Computed values

| Compound | Space group | System | Method | Remark | Static dielectric constant | experiment |
|---|---|---|---|---|---|---|
| Zn4SeTe3 | Pm | - | PBEsol | doubtful | 11.0 | - |
| tetragonal lead titanium oxide | - | -3.6% biaxial strain in the (001) plane | PBEsol | - | 32.6 | unstrained PbTiO3 (P4mm): static permittivity = 200 (ceramic, approximate) |
| orthorhombic ordered Hf0.5Zr0.5O2 | Cmmm | -2% biaxial strain in the (001) plane | PBEsol | - | 29.9 | Hf0.5Zr0.5O2 (ferroelectric orthorhombic, Pca21): static permittivity = 40 (film, 10 nm, C-V measurement) |
| orthorhombic strontium stannate | Imma | - | PBE | - | 20.6 | SrSnO3 (Pnma): static permittivity = 12 (ceramic) |
| Al3P2As | Imm2 | +0.8% biaxial strain in the (001) plane | LDA | - | 10.9 | - |
| half-Heusler TiPtSn | F-43m | - | PBE | - | 26.4 | - |
| rock-salt magnesium selenide | - | - | r2SCAN | - | 17.1 | - |
| CuAu-ordered Ga2AsP | P-4m2 | - | PBE | doubtful | 15.2 | - |
| rock-salt NaCl | - | +3% uniaxial strain along [111] | PBE+D3 | - | 7.0 | unstrained NaCl (Fm-3m): static permittivity = 6.12 (298 K, DC) |
| MgCaCl4 | P2/m | - | PBE+D3(BJ) | - | 5.7 | - |
| layered perovskite strontium orthotitanate | - | -2% biaxial strain in the (110) plane | PBE | - | 90.1 | unstrained Sr2TiO4 (I4/mmm): static permittivity = 37 (ceramic, microwave frequency) |
| beta-beryllia | - | +1% biaxial strain in the (001) plane | PBE | - | 7.3 | unstrained BeO (P63mc): static permittivity = 6.8 (ceramic, at 1 MHz) |
| ScTiTaO6 | P42nm | on the lattice of AlTiTaO6 | PBE | - | 41.6 | - |
| SrAgSF | P4/nmm | -1.2% uniaxial strain along [001] | PBEsol | doubtful | 18.9 | - |
| monoclinic RuFeS4 | P2/m | +1% biaxial strain in the (010) plane | PBEsol | doubtful | 25.3 | - |
| orthorhombic Ga2BP3 | Imm2 | +1.5% biaxial strain in the (001) plane | PBEsol | doubtful | 12.4 | - |
| orthorhombic NaH2N | - | +1.5% uniaxial strain along [001] | PBEsol | - | 5.5 | - |
| cubic silver(I) bromide | F-43m | +1.5% biaxial strain in the (001) plane, other dimensions held | PBE | doubtful | 8.1 | unstrained AgBr (phase not stated): static permittivity = 12.5 (low-frequency) |
| quartz-type germanium oxide | - | -0.75% uniaxial strain along [1-100] | PBEsol | - | 6.4 | unstrained GeO2 (P42/mnm): static permittivity = 14.5 (single crystal, in the basal plane, infrared reflectance) |
| trigonal Mg2ZnO3 | P-3m1 | -1.6% uniaxial strain along [0001] | PBEsol | - | 13.9 | - |
| zinc-blende gallium(III) nitride | - | +1.5% uniaxial strain along [001] | PBE | - | 11.1 | unstrained GaN (zincblende, F-43m): static permittivity = 9.4 (300 K) |
| hexagonal La2O2S | P-3m1 | +0.75% biaxial strain in the (0001) plane | PBE | doubtful | 18.0 | - |
| Ga2SeS | P63mc | +2% uniaxial strain along [1-100] | PBE+D3(BJ) | doubtful | 9.7 | - |
| trigonal ordered Cs0.5Na0.5I | P-3m1 | - | PBE | - | 7.5 | - |